[DFT-r2SCAN] VMnAl2 (space group P4/mmm): density of states within about 0.2 eV of the Fermi level = 0.531 states/eV per atom, spin polarisation near the Fermi level = -24.33 %, largest spin moment on one atom = 3.163 μB
[DFT-HSE06] Sr4Al6O12S (space group I-43m): calculated band gap = 4.5 eV
[DFT-r2SCAN] Al2RhNi (space group Fm-3m): density = 7.096 g/cm³, mean distance to the nearest neighbour = 2.540 Å, lattice constant a = 5.865 Å, mean distance from the Rh site to its 8 nearest neighbours = 2.540 Å
[DFT-PBEsol] Pd4NiIr (space group Amm2), -0.75% biaxial strain parallel to (001): longest distance from Ir to its first shell of neighbours = 2.724 Å, strain normal to the (001) plane = 0.778 %
[OFR2] B2 AlIr (space group Pm-3m): volume = 13 Å³ per atom
[DFT (LDA)] Pt2MnSc (space group P4/mmm): density of states within about 0.2 eV of the Fermi level = 0.487 states/eV per atom, mean Fermi velocity = 3.863 10⁵ m/s, spin polarisation near the Fermi level = -85.54 %, largest spin moment on one atom = 3.625 μB
[DFT-HSE06] PdPtNi6 (space group Cm) (remark: doubtful: it includes the strain energy of another functional's geometry): formation energy = -0.2 eV per atom
[DFT-HSE06] ordered GaP0.5Sb0.5 (space group Pmc21), same cell size and shape as Al2PSb: mean distance to the nearest neighbour = 2.450 Å, mean distance from the Ga site to its 4 nearest neighbours = 2.520 Å
[PET-OMAD-S (machine-learned potential)] AuCd-type PtNb, sheared by +1.2% between the [010] and [001] axes: energy relative to the unstrained cell = 0.492 meV/atom, shear stress = 0.655 GPa
[Stillinger-Weber (force field)] 9R-ZnS (space group R3m): shear modulus (Hill average) = 22.20 GPa, Young's modulus (Hill average) = 60.94 GPa, elastic constant C11 = 110.8 GPa, elastic constant C12 = 64.83 GPa, elastic constant C13 = 63.17 GPa, elastic constant C33 = 111.5 GPa; vs observed: ZnS (F-43m): shear modulus 31.5 GPa (295 K, Voigt-Reuss-Hill average of measured elastic constants); ZnS (phase not stated): Young's modulus 74.5 GPa (CVD)
[vdW-DF-C09] Co7Ir (space group P4/mmm): density of states within about 0.2 eV of the Fermi level = 1.337 states/eV per atom, spin polarisation near the Fermi level = -63.84 %, largest spin moment on one atom = 1.764 μB
[DFT-PBEsol] MgNdPO (space group R-3m), -0.8% biaxial strain parallel to (11-20): lattice constant c = 30.66 Å, density = 4.943 g/cm³, mean distance to the nearest neighbour = 2.377 Å, shortest distance from Mg to its first shell of neighbours = 2.468 Å, longest distance from Mg to its first shell of neighbours = 2.988 Å, strain normal to the (11-20) plane = 0.667 %
[r2SCAN+rVV10] CoKBr3 (space group P63/mmc), ferromagnetic order: calculated band gap = 0.7 eV
[revTPSS] HfGa2O5 (space group Cmcm): onset of strong absorption (10 per μm) = 4.822 eV, reflectance at 589 nm = 11.95 %, refractive index at 589 nm = 2.057, extinction coefficient at 589 nm = 0.000, refractive index at 193 nm = 2.325, extinction coefficient at 193 nm = 0.974
[DFT-HSE06] Cu2CoCrO4 (space group P-3m1), spins up-up-down: calculated band gap = 2.5 eV
[DFT-r2SCAN] Pt2Co3Nb3 (space group Pmm2) (remark: doubtful): volume = 15 Å³ per atom
[PET-MAD-S 1.6 (machine-learned potential)] In2Ta3S6 (space group R32): formation energy = -1.1 eV per atom
[WC] AlCd3Pt4 (space group I4/mmm): density of states within about 0.2 eV of the Fermi level = 0.225 states/eV per atom
[DFT-PBEsol] Co7Mn (space group I4/mmm): formation energy = 0.1 eV per atom
[DFT-r2SCAN] SnV2 (space group I4/mmm), +4.5% biaxial strain parallel to (001): density of states within about 0.2 eV of the Fermi level = 0.515 states/eV per atom, mean Fermi velocity = 3.244 10⁵ m/s, energy relative to the unstrained cell = 43.17 meV/atom, mean in-plane stress, positive in tension = 9.391 GPa
[DFT-r2SCAN] Co2NiTi (space group P4/mmm) (remark: doubtful): formation energy = -0.3 eV per atom
[DFT-HSE06] NiAs-type BaO (space group P63/mmc), -0.8% biaxial strain parallel to (11-20): strain normal to the (11-20) plane = 0.701 %
[DFT-r2SCAN] SnCuNi2 (space group P4/mmm): density = 9.610 g/cm³, mean distance to the nearest neighbour = 2.617 Å, lattice constant a = 3.784 Å, lattice constant c = 3.616 Å, mean distance from the Ni site to its 12 nearest neighbours = 2.637 Å
[PET-OMat-S (machine-learned potential)] Mn2Ge (space group P63/mmc), uniaxial strain ∥ [0001]: -3%: volume = 13 Å³ per atom
[HSE06+D3(BJ)] C4H12F4O2Se2Sn2 (space group P-1), pressurized to 0.5 GPa: calculated band gap = 4.7 eV
[PET-OMAD-S (machine-learned potential)] ordered Cd0.5Hg0.5Se (space group Imma): energy relative to the P4/mmm order = 3.619 meV/atom
[MACE-MPA-0 (machine-learned potential)] Co2Ni5SiGe3 (space group P3m1): formation energy = -0.2 eV per atom
[DFT-PBEsol] BiLuC3N6 (space group R3), +1% biaxial strain parallel to (0001): calculated band gap = 2.7 eV
[DFT-HSE06] ordered Cu2Zn0.5Cd0.5SnS4 (space group C2), -2% biaxial strain parallel to (001): lattice constant a = 7.616 Å, lattice constant b = 10.82 Å, lattice constant c = 7.914 Å, density = 4.715 g/cm³, mean distance to the nearest neighbour = 2.334 Å, shortest distance from Sn to its first shell of neighbours = 2.392 Å
[DFT-PBEsol] inverse Heusler CoFe2Ge, uniaxial strain ∥ [001]: -1%: density of states within about 0.2 eV of the Fermi level = 0.517 states/eV per atom, mean Fermi velocity = 3.571 10⁵ m/s, spin polarisation near the Fermi level = 19.58 %, largest spin moment on one atom = 2.670 μB, energy relative to the unstrained cell = 0.465 meV/atom, uniaxial stress, positive in tension = -1.212 GPa
[WC] VSe (space group P63/mmc), +2.4% biaxial strain parallel to (10-10) (remark: not the ground state): magnetic moment = 1.4 μB per atom
[DFT-PBEsol] ordered LiTa0.5Nb0.5O3 (space group R3): formation energy = -2.7 eV per atom